Calculations on Ta2Ti3C2N3 (P3m1) (at the lattice parameters of Ta2Mo3C2N3) with AM05 yield a total magnetic moment per atom of 0.04 Bohr magnetons per atom.

Calculations on MgAgZn (I4mm) (at the lattice parameters of MgRhZn) with PBEsol yield an in-plane ρλ product of 9.030 10⁻¹⁶ Ω m² and a c-axis resistivity–mean free path product of 12.61 10⁻¹⁶ Ω m².

Calculations on Ni2CuAl (I4/mmm) (under biaxial strain of -0.5% in the (001) plane) with PET-OMat-S (machine-learned potential) yield a volume of 11.5 Å3/atom.

With r²SCAN, we obtain for Y2InCu3O6 (C2/m) a computed band-gap energy of 2.18 eV.

With SevenNet-l3i5 (machine-learned potential), we obtain for Ru2Al3 (I4/mmm) a formation energy per atom of -0.72 eV atom⁻¹.

With r²SCAN+SOC, we obtain for Fr3Cs3H2Br4 (C2/m) a computed direct gap Eg,dir of 3.200 eV.

With r²SCAN+D3(BJ), we obtain for HfZrTiS6 (Cm) a unit-cell edge length a of 13.17 angstrom, a unit-cell parameter b of 3.577 angstrom, a cell length c of 8.494 angstrom, a ρ_calc of 4.387 g/cm³, an average nearest-neighbor distance ⟨dNN⟩ of 2.480 angstrom and a conventional-cell β of 105.3 °.

Calculations on In5As3S3 (Pmm2) with r²SCAN yield a formation energy per atom of -0.53 eV atom⁻¹.

Calculations on Ba2SrIn (P4/mmm) with rev-vdW-DF2 yield a volume of 47.9 Å3/atom.

Calculations on CdSnO2 (I-42d) with PBEsol yield a formation energy per atom of -0.96 eV atom⁻¹.

Calculations on CaCdSn (P63mc) (at the lattice parameters of SrCdSn) with HSE06 yield a computed band-gap energy of 0.00 eV.

Calculations on Mg2SSe (P-4m2) (-1.2% uniaxial strain along [001]) with WC yield a computed direct gap Eg,dir of 2.718 eV.

With r²SCAN+rVV10, we obtain for Sn4S3Se3Te2 (P3m1) a computed band-gap energy of 0.00 eV.

Calculations on TiMo2 (Cmmm) (at the lattice parameters of TiNb2) with r²SCAN (remark: without LO-TO splitting) yield a highest-frequency Γ mode without LO–TO splitting of 216 cm⁻¹.

With PBEsol, we obtain for Ba4Ag2AsP (P2/m) (remark: doubtful) an average ε∞ of 11.43, a lattice thermal conductivity (κxx + κyy + κzz)/3 at 300 K of 0.825 W m⁻¹ K⁻¹, an orientation-averaged phonon thermal conductivity at 300 K for isotopically pure material of 0.826 W m⁻¹ K⁻¹ and an isotropically averaged refractive index n(λ → ∞) of 3.381.

With PBEsol, we obtain for MnV2O4 (Fd-3m) (remark: not the ground state) a DOS near EF (about ±0.4 eV) of 0.807 states/eV per atom, a spin polarization ratio near the Fermi energy of 66.33 % and a max. atomic spin moment ms of 3.939 Bohr magnetons. When it is measured, the ordered moment is 4.2 μB (for Mn, roughly, at 5 K, by neutron diffraction, on a powder).

Calculations on Mg3Be3Se4Te2 (P3m1) with HSE06 yield a volume of 23.5 Å3/atom.

Calculations on zinc-blende GaN (F-43m) (+4.5% shear deformation between [110] and [001]) with PBEsol+D3(BJ) yield a total energy per atom referenced to zero strain of 10.91 meV atom⁻¹ and a shear stress τ of 6.942 GPa.

Calculations on Sc2HfP2 (Immm) with MACE-MPA-0 (machine-learned potential) yield a volume of 20.1 Å3/atom.

Calculations on VRuAgAu (Pmmm) with r²SCAN (remark: doubtful) yield a volume of 15.5 Å3/atom.

Calculations on HfAuIn (F-43m) (-1% biaxial strain in the (001) plane) with HSE06 yield a computed band-gap energy of 0.59 eV.

Calculations on SrCu3S2O2 (Amm2) with PBEsol yield a DOS near EF (about ±0.4 eV) of 0.322 states/eV per atom and a Γ-point frequency of the computational cell's topmost phonon branch of 454.5 cm⁻¹.

Calculations on CsClF6 (R-3m) with r²SCAN yield a static dielectric constant κ of 7.6.

Calculations on marcasite-type FeSe2 (Pnnm) (+3% (010) biaxial strain, out-of-plane dimension fixed) with LDA (remark: doubtful: the gap is so narrow that the bands may be crossed or inverted) yield a computed band-gap energy of 0.14 eV. As measured, unstrained FeSe2 (orthorhombic, Pnnm) has a band gap of 1.0 eV.